Simulation summary

r2SCAN run on Ta₃WB₄ (#38) finished: V/N = 11.0 Å^3/atom
r2SCAN run on B3 ZnO finished: V/N = 11.8 Å^3/atom; vs experiment: ZnO (P63mc): volume 11.80 Å³/atom (diffraction)
r²SCAN+rVV10 run on BaAu3Bi3 (P63/m) finished: V/N = 27.9 Å^3/atom
PBEsol run on InTe-II finished: V/N = 29.2 Å^3/atom; vs experiment: volume 29.22 Å³/atom (diffraction)
r²SCAN+U run on NaO₃ (#44) finished: V/N = 12.9 Å^3/atom; vs experiment: volume 13.33 Å³/atom (diffraction)
r2SCAN run on DyAgTl₂ (#139) finished: V/N = 23.9 Å^3/atom
HSE06 run on ScInTe₃ (#160) finished: V/N = 34.1 Å^3/atom
r2SCAN run on Zr₂TiN (#194) finished: V/N = 16.8 Å^3/atom
r²SCAN+rVV10 run on MgZnS₂ (#31) finished: V/N = 20.9 Å^3/atom
r2SCAN run on La₂Ti₂O₇ (#12) finished: V/N = 16.5 Å^3/atom; vs experiment: La2Ti2O7 (P21): volume 12.65 Å³/atom (diffraction)
HSE06+D3 run on Ag₂GeSe₂S (#36) finished: V/N = 23.4 Å^3/atom
r2SCAN run on Sr₂BiRhO₆ (#12) finished: V/N = 13.5 Å^3/atom
r2SCAN run on Ti₂TcNi (#225) finished: V/N = 14.1 Å^3/atom
r²SCAN+rVV10 run on NdYI₃ (#12) finished: V/N = 37.9 Å^3/atom
r2SCAN run on YMg4Pd (Cmcm) finished: V/N = 22.7 Å^3/atom
optB86b-vdW run on TaWSe₄ (#187) finished: V/N = 21.3 Å^3/atom
r²SCAN+rVV10 run on Mg₂Ge₃O₈ (#12) finished: V/N = 10.2 Å^3/atom
r²SCAN+rVV10 run on AgCd₂AlS₄ (#121) finished: V/N = 22.9 Å^3/atom
r²SCAN+rVV10 run on Ca₃MgSe₄ (#221) finished: V/N = 24.6 Å^3/atom
r2SCAN run on Ca₃YPt₄ (#139) finished: V/N = 20.9 Å^3/atom
r2SCAN run on CdCN₂ (#166) finished: V/N = 13.2 Å^3/atom; vs experiment: volume 13.10 Å³/atom (diffraction)
r2SCAN run on LiTiO2 (I41/amd) finished: V/N = 8.6 Å^3/atom
r2SCAN run on LaInO (#129) finished: V/N = 24.8 Å^3/atom
r2SCAN run on cubic Rb₂KGaF₆ finished: V/N = 17.0 Å^3/atom
r2SCAN run on Bi3MgO7 (Pnma) finished: V/N = 13.3 Å^3/atom
r²SCAN+rVV10 run on Dy₂MgTiO₆ (#14) finished: V/N = 11.1 Å^3/atom
r²SCAN+rVV10 run on CsSbO₃ (#46), NM calculation finished: V/N = 15.7 Å^3/atom
r²SCAN+rVV10 run on BaSn₂S₃ (#11) finished: V/N = 26.9 Å^3/atom; vs experiment: volume 26.70 Å³/atom (diffraction)
r²SCANh run on HfOS (P213) finished: V/N = 15.2 Å^3/atom
r2SCAN run on ErAgGe (#189) finished: V/N = 20.1 Å^3/atom; vs experiment: volume 20.03 Å³/atom (diffraction)
r²SCAN+rVV10 run on LiGe2Te3 (C2/m) finished: V/N = 28.4 Å^3/atom
r²SCAN+rVV10 run on Cd₃BeTe₄ (#215) finished: V/N = 31.2 Å^3/atom